| Formula | Space group | Theory | Remark | Calculated E_g [eV] | observed |
|---|---|---|---|---|---|
| NaAgPdCl6 | P312, no. 149 | HSE06 | - | 1.11 | - |
| ZrNBr | R-3m | HSE06 | - | 2.39 | - |
| KTlAl2Te4 | I-4, no. 82 | HSE06 | - | 2.76 | - |
| Ba2P2S6 (barium hexathiohypodiphosphate) | P21/c, no. 14 | HSE06 | - | 4.30 | band gap = 4.3 eV (powder, 295 K, UV-vis diffuse reflectance) |
| Cs2Ba2SnSe | R-3m, no. 166 | r2SCAN | - | 0.64 | - |
| YInP2 | P3m1, no. 156 | HSE06 | - | 1.34 | - |
| CsGeI3 (cesium germanium triiodide) | Amm2, no. 38 | r2SCAN+rVV10 | - | 0.78 | CsGeI3 (perovskite): band gap = 1.6 eV |
| Hg7In4 | P4/mmm, no. 123 | r2SCAN | - | 0.00 | - |
| ordered CsHg0.5Cd0.5Br3 | P-3m1, no. 164 | DD-r2SCANH with spin-orbit coupling | - | 4.04 | - |
| orthorhombic tungsten telluride | - | r2SCAN+rVV10 | - | 0.00 | WTe2 (1T' monolayer, Pmn21): band gap = 0.06 eV (monolayer, film, doped, ARPES) |
| fergusonite lutetium niobate | C2/c, no. 15 | r2SCAN | - | 4.09 | - |
| KI3Cl2 | P21/m, no. 11 | HSE06 | - | 2.79 | - |
| Ta7Bi | Pm-3, no. 200 | r2SCAN | - | 0.00 | - |
| IrSi3As3 | Cm, no. 8 | HSE06 | - | 1.56 | band gap = 1.2 eV (powder, diffuse reflectance) |
| Cs3LiAg2Te3 | P3m1 | r2SCAN+rVV10 | - | 1.12 | - |
| scheelite-type sodium pertechnetate | - | rev-vdW-DF2 | - | 2.79 | - |
| KAsF6 (potassium hexafluoroarsenate) | R-3, no. 148 | HSE06 | - | 8.15 | - |
| CaAu3Ge | P4/nmm, no. 129 | r2SCAN | - | 0.00 | - |
| BaPbBr3Cl | Pmc21, no. 26 | PBE0 | - | 4.62 | - |
| K4Hf3Se14 | C2/c, no. 15 | HSE06 | - | 2.30 | band gap = 2.02 eV (optical) |
| Zn2GaO2(BO3) | Pbam, no. 55 | G0W0 with spin-orbit coupling | - | 5.13 | - |
| ordered Sc0.25Ga0.75N | P3m1, no. 156 | r2SCAN | - | 2.53 | - |
| rutile osmium dioxide | - | rev-vdW-DF2 | - | 0.00 | - |
| Pt2InSe3 | R-3m, no. 166 | HSE06 | - | 0.16 | - |
| SrTa2O6 (strontium metatantalate) | P-31m, no. 162 | HSE06 | - | 6.05 | SrTa2O6 (orthorhombic, Pnma): band gap = 4.4 eV |
| Pm2GeBr2 | R-3m, no. 166 | HSE06 | 4f levels left out | 0.41 | - |
| MgAl2B6 | P6/mmm | r2SCAN | - | 0.00 | - |
| RbAuTe | P-6m2, no. 187 | r2SCAN+rVV10 | - | 0.00 | - |
| InTeCl (indium telluride chloride) | Pmn21, no. 31 | HSE06+D3 | - | 2.90 | - |
| Ba2NI | R3m, no. 160 | r2SCAN+rVV10 | - | 1.54 | - |
| AcThBiTe | P4/mmm, no. 123 | r2SCAN | - | 0.00 | - |
| TlIrI6 | R-3, no. 148 | HSE06 | - | 0.00 | - |